BiOF (space group R3̄m, rhombohedral) (P = 6 GPa) was studied in HSE06, where its mean atomic volume equals 15 Å³ per atom. In the lab, BiOF (P4/nmm) at ambient pressure shows a volume of 14.66 Å³/atom (diffraction). Within GAM, InAlTe₂ (space group Cm, monoclinic) (+3% axial strain in the [100] direction) (remark: doubtful: it relaxed to a cell whose proportions differ from the given one's by over 8%) is found to have a mean atomic volume of 39 Å³ per atom. Sc₆MnGeN (space group F4̄3m, cubic) was studied in MS-B86bl (remark: doubtful), where its mean atomic volume equals 20 Å³ per atom. Within r2SCAN, LaNi₇O₁₂ (space group Im3̄, cubic) is found to have a mean atomic volume of 9 Å³ per atom. LaMgGeI (space group R3̄m, rhombohedral) was studied in rev-vdW-DF2, where its mean atomic volume equals 31 Å³ per atom. Ta₆NbWC₄N₄ (space group Fmm2, orthorhombic) (-1% axial strain in the [010] direction) was studied in PBEsol, where its mean atomic volume equals 11 Å³ per atom. Pb₂RuBiO₆ (space group Fm3̄m, cubic) was studied in MACE-MPA-0 (machine-learned potential), where its mean atomic volume equals 15 Å³ per atom. TaCr2 (space group P63/mmc) was studied in vdW-DF3-opt1, where its mean atomic volume equals 14 Å³ per atom. Experimentally, it has a volume of 14.11 Å³/atom (diffraction).